DFT results

Crystal & Symmetry & Case & expt. & Functional & Remark & Result \\
\hline
TiRuP & P-62m & (10-10) surface, 10.7 Å film & - & r2SCAN+SOC & - & density of electronic states g(E) within roughly 0.2 eV on either side of the Fermi level 0.701 states/eV per atom \\
PdAgZn2 & No. 225 & - & - & PBEsol & - & frequency of the lowest Γ-point optical mode (negative values denote imaginary frequencies) 123.3 cm-1 \\
Pd5Zn2Al & I4/mmm & (100) surface, 10.0 Å film & - & r2SCAN & - & average nearest-neighbor distance 2.581 Å; z_max − z_min of the slab's atomic positions 8.301 Å; closest atom–atom distance 2.502 Å \\
NaAuCo2O4 & No. 12 & - & - & r2SCAN & doubtful & hole effective mass (harmonic mean over directions) 4.737 m_e \\
EuIrAl4Si2 & No. 123 & - & - & r2SCAN & - & density of electronic states g(E) within roughly 0.4 eV on either side of the Fermi level 0.446 states/eV per atom; electron spin polarization in an energy window around EF 49.22 %; largest on-site spin moment 6.825 Bohr magnetons \\
Mg2Pd2Ga3 & C2/m & - & - & MACE-MPA-0 (machine-learned potential) & - & G_Hill 29.94 GPa; VRH Young's modulus 79.38 GPa; VRH Poisson's ratio 0.326; longitudinal sound velocity vl (polycrystalline) 4.254 km s⁻¹; isotropic aggregate VS 2.163 km s⁻¹; Debye temperature from elastic constants 278.3 K \\
Co2AgAl3 & P4/mmm & - & - & HSE06 & doubtful: it includes the strain energy of another functional's geometry & ΔHf -0.3 eV atom⁻¹ \\
La3ScO6 & Amm2 & F substituting for O (next to 2 Sc), 1 in 18 & - & vdW-DF-cx & - & total spin moment ms of the cell 1 Bohr magnetons; largest on-site spin moment 0.210 Bohr magnetons \\
pyrite-type platinum(IV) oxide & - & (001) slab, film thickness 7.4 Å & - & r2SCAN & - & surface formation energy 1.8 J m-2 \\
Zr2Cu2GeSiSb2 & No. 115 & neutral Cu-on-Si antisite, vs. pure elements, 32 atoms/cell & - & PET-OMat-S (machine-learned potential) & - & formation enthalpy 0.9 eV \\
CoAl4 & No. 139 & - & - & HSE06 & - & density of electronic states g(E) within roughly 0.4 eV on either side of the Fermi level 0.292 states/eV per atom \\
Be2Zn3S3Se2 & No. 160 & neutral Se vacancy (next to 4 Zn), 70-atom simulation cell & - & BEEF-vdW & - & calculated widest DOS gap near the Fermi level EF 2.513 eV; calculated HOMO-LUMO gap 2.513 eV \\
Ba2LaAg6 & No. 191 & - & - & MACE-MPA-0 (machine-learned potential) & - & second-order elastic constant C44 14.71 GPa; VRH Poisson's ratio 0.323; longitudinal sound velocity vl (polycrystalline) 2.762 km s⁻¹; isotropic aggregate VS 1.411 km s⁻¹; Debye temperature from elastic constants 154.0 K \\
Mn2Co4AlSi & No. 12 & - & - & HSE06 & - & volume 11 A^3/atom \\
Bi2STeI2 & - & neutral Bi vacancy (next to 3 I, 2 S and 1 Te) in a sheet, 36-atom cell & - & PBEsol & - & calculated HOMO-LUMO gap 0.247 eV \\
La6Co2N & No. 12 & - & - & PET-OMAD-S (machine-learned potential) & - & volume 25 A^3/atom \\
MnPdS2 & No. 166 & (10-10) slab, film thickness 4.5 Å & - & HISS & doubtful: this k-mesh is coarse for a metal & work function 5.0 eV \\
Ti2Ir2Co2ZnIn & No. 115 & Ge at the In position, 1 of 4 replaced & - & r2SCAN & - & density of electronic states g(E) within roughly 0.4 eV on either side of the Fermi level 0.380 states/eV per atom; electron spin polarization in an energy window around EF 41.31 %; total spin moment ms of the cell 5.745 Bohr magnetons; largest on-site spin moment 1.280 Bohr magnetons \\
BaMgPdAl & No. 160 & (11-20) slab, film thickness 11.2 Å & - & r2SCAN+SOC & - & surface formation energy 0.7 J m-2 \\
orthorhombic silicon diselenide & - & Sb at the Si position, 1 of 16 replaced & undoped SiSe2 (phase not stated): band gap = 2.4 eV & HSE06+D3(BJ) & - & calculated widest DOS gap near the Fermi level EF 1.038 eV; calculated HOMO-LUMO gap 0.978 eV; total spin moment ms of the cell 1 Bohr magnetons; largest on-site spin moment 0.210 Bohr magnetons \\
PtCu3Al & No. 160 & neutral Cu vacancy (next to 3 Al and 9 Cu), 35-atom simulation cell & - & r2SCAN+SOC & - & density of electronic states g(E) within roughly 0.4 eV on either side of the Fermi level 0.392 states/eV per atom \\
monoclinic As2Se3 & P21/c & Sb substituting for Se (site 2 of 3), 1 in 24 & - & r2SCAN+D3(BJ) & - & substitutional energy 1.2 eV \\
Cd5S2Se3 & C2 & (100) surface, 9.5 Å film & - & LDA & - & calculated E_gap 0.8 eV \\
K3SiF7 & No. 127 & - & a = 7.74, c = 5.564 Å (K3SiF7 type) & r2SCAN & - & unit-cell parameter a 7.610 Å; c-axis lattice parameter 5.521 Å \\
RbPtO6I & No. 149 & (11-20) slab, film thickness 10.4 Å & - & PBEsol & - & electron affinity (EA) 5.3 eV \\
Ba5Al5P & No. 187 & Y at the Ba position (9-fold site), 1 of 15 replaced & - & r2SCAN & - & substitutional energy 0.5 eV \\
Na2LaSbTe2S2 & No. 10 & - & - & HSE06 & - & G_Hill 20.57 GPa; VRH Young's modulus 51.13 GPa; VRH Poisson's ratio 0.243; longitudinal sound velocity vl (polycrystalline) 3.693 km s⁻¹; isotropic aggregate VS 2.152 km s⁻¹; Debye temperature from elastic constants 230.7 K \\
V5Pd & No. 12 & (100) slab, film thickness 4.4 Å & - & r2SCAN & doubtful & surface formation energy 2.6 J m-2 \\
FePt2 & I4/mmm & (001) surface, 17.0 Å film & - & r2SCAN & - & density of electronic states g(E) within roughly 0.2 eV on either side of the Fermi level 0.618 states/eV per atom; electron spin polarization in an energy window around EF -43.99 %; largest on-site spin moment 3.390 Bohr magnetons; mL (most magnetic element) 0.034 Bohr magnetons \\
wurtzite-derived Mg2PN3 & - & Ti at the Mg position, 1 of 12 replaced & - & r2SCAN+rVV10 & - & substitutional energy 1.4 eV \\
La4SSe5 & Immm & neutral La vacancy (next to 6 Se), 30-atom cell, from the pure elements & - & MACE-MPA-0 (machine-learned potential) & - & formation enthalpy 7.9 eV \\
Ba2LaRuO6 & No. 148 & - & Ba2LaRuO6 (P-1): ordered moment = 1.96 μB (powder, for Ru, neutron diffraction) & B3LYP & - & calculated widest DOS gap near the Fermi level EF 2.411 eV; calculated HOMO-LUMO gap 2.411 eV; largest on-site spin moment 2.143 Bohr magnetons \\